Co$_{12}$GdB$_6$ (R$\bar{3}$m, no. 166) | DFT (r2SCAN) | mean atomic volume: 9.8 Å^3/atom
GaScTe$_3$ (Cmc2$_1$, no. 36) | HSE06+D3 | mean atomic volume: 29.2 Å^3/atom
Ni$_3$Ca (R$\bar{3}$m, no. 166) | revTPSS | mean atomic volume: 13.9 Å^3/atom
LaSnBi (Cmcm) | DFT-PBEsol | mean atomic volume: 30.0 Å^3/atom
TaZr$_3$C$_4$ (Pm$\bar{3}$m, no. 221) | DFT (r2SCAN) | mean atomic volume: 12.5 Å^3/atom
Ag$_7$Na$_6$ (R$\bar{3}$m, no. 166) | r2SCAN+rVV10 | mean atomic volume: 21.5 Å^3/atom
Sn2Te5 (C2/m) | DFT (r2SCAN) | mean atomic volume: 36.9 Å^3/atom
InZnAsTe (Pmn2$_1$, no. 31) | DFT (r2SCAN) | mean atomic volume: 28.6 Å^3/atom
ScAgSe$_2$ (P3m1, no. 156) | DFT (r2SCAN) | mean atomic volume: 23.8 Å^3/atom
1T'-molybdenum ditelluride | vdW-DF3-opt2 | mean atomic volume: 25.4 Å^3/atom [observed: MoTe2 (P63/mmc): volume = 24.96 Å³/atom (diffraction)]
MgCd4S5 (I-4) | r2SCAN+rVV10 | mean atomic volume: 24.5 Å^3/atom
ScPdAl (P-62m) | DFT (r2SCAN) | mean atomic volume: 17.5 Å^3/atom
VPd3 (Pm-3m) | DFT (r2SCAN) | mean atomic volume: 14.6 Å^3/atom [observed: VPd3 (I4/mmm): volume = 14.34 Å³/atom (diffraction)]
Zr2Sb3 (R-3) | DFT (r2SCAN) | mean atomic volume: 28.5 Å^3/atom
LaCN$_2$Cl (P2$_1$/m, no. 11) | r2SCAN+rVV10 | mean atomic volume: 15.8 Å^3/atom [observed: volume = 15.92 Å³/atom (diffraction)]
InAg$_5$Mg$_4$ (P4/mmm, no. 123) | DFT (r2SCAN) | mean atomic volume: 18.4 Å^3/atom
InGeS3 (R-3) | hybrid DFT (HSE06) | mean atomic volume: 25.0 Å^3/atom
HfTaFe4 (P-3m1) | DFT (r2SCAN) | mean atomic volume: 13.9 Å^3/atom
Ga$_3$PdSr (Cmcm, no. 63) | DFT (r2SCAN) | mean atomic volume: 20.1 Å^3/atom
La2Ni3Ga (P63/mmc) | DFT (r2SCAN) | mean atomic volume: 20.2 Å^3/atom
Cu$_3$PdLa$_2$ (Imm2, no. 44) | DFT (r2SCAN) | mean atomic volume: 21.1 Å^3/atom
SbAsS3 (Pnma) | HSE06+D3 | mean atomic volume: 21.6 Å^3/atom
MgAl2Te4 (I-4) | hybrid DFT (HSE06) | mean atomic volume: 32.8 Å^3/atom
MoCu$_2$O$_4$ (Fddd, no. 70) | r2SCAN+U | mean atomic volume: 16.2 Å^3/atom
1T-manganese dioxide (P$\bar{3}$m1, no. 164) | r2SCAN+U | mean atomic volume: 11.1 Å^3/atom [observed: MnO2 (P42/mnm): volume = 9.25 Å³/atom (diffraction)]
Hg$_2$MgO$_3$ (Cmc2$_1$, no. 36) | DFT (r2SCAN) | mean atomic volume: 15.4 Å^3/atom
TlAsO$_2$ (Cc, no. 9) | r2SCAN+rVV10 | mean atomic volume: 18.3 Å^3/atom
Zn$_3$Ba$_2$F$_{10}$ (C2/m, no. 12) | r2SCAN+rVV10 | mean atomic volume: 13.4 Å^3/atom
CuNpPO (P4/nmm, no. 129) | DFT (r2SCAN) | mean atomic volume: 14.8 Å^3/atom [observed: volume = 14.57 Å³/atom (100 K, diffraction)]
NbGdNaKO$_5$ (P4/nmm, no. 129) | DFT (r2SCAN) | mean atomic volume: 14.6 Å^3/atom
Sc2V3O8 (C2) | DFT (r2SCAN) | mean atomic volume: 11.7 Å^3/atom
MgZn2-type Zn$_2$Ti | DFT (r2SCAN) | mean atomic volume: 14.8 Å^3/atom [observed: volume = 15.19 Å³/atom (diffraction)]